Calculated properties

Crystal, Space group, System, Theory, Remark, Highest-frequency Γ mode without LO–TO splitting [cm-1], experiment
Ga₃Li, Pm3̄m, "(111)-plane biaxial strain: -2.4%, cell clamped out of plane", PET-OMAD-S (machine-learned potential), without LO-TO splitting, 333, -
ordered Al₀.₅Ga₀.₅N, P3m1, -, BLYP, without LO-TO splitting, 666, -
TiNbCN, Cm, -, PET-MAD-S 1.6 (machine-learned potential), without LO-TO splitting, 644, -
CdHg₄SSe₄, Imm2, -, Stillinger-Weber (force field), without LO-TO splitting, 349, -
SnHfO₄, Cmmm, in the SnGeO₄ lattice, PBEsol, without LO-TO splitting, 947, -
Hf3Zr2TiN6, Cm, -, MACE-MPA-0 (machine-learned potential), without LO-TO splitting, 515, -
B1 TiC, -, -, PBE, without LO-TO splitting, 513, -
LiInCo₄Se₈, F4̄3m, -, r2SCAN, without LO-TO splitting, 338, -
InGaPSb, Pmm2, -, MACE-MPA-0 (machine-learned potential), without LO-TO splitting, 295, -
TiTaCSi, R3m, -, PET-OMat-S (machine-learned potential), without LO-TO splitting, 648, -
cuprite Cu₂O, -, +3% axial strain along [111] at fixed cross-section, rigid-ion Morse (force field), without LO-TO splitting, 645, "unstrained Cu2O (cuprite, Pn-3m): highest zone-centre phonon 605 cm⁻¹ (single crystal, infrared reflectance with Kramers-Kronig transformation)"
NbCu, Pm3̄m, -, PET-OMAD-S (machine-learned potential), without LO-TO splitting, 171, -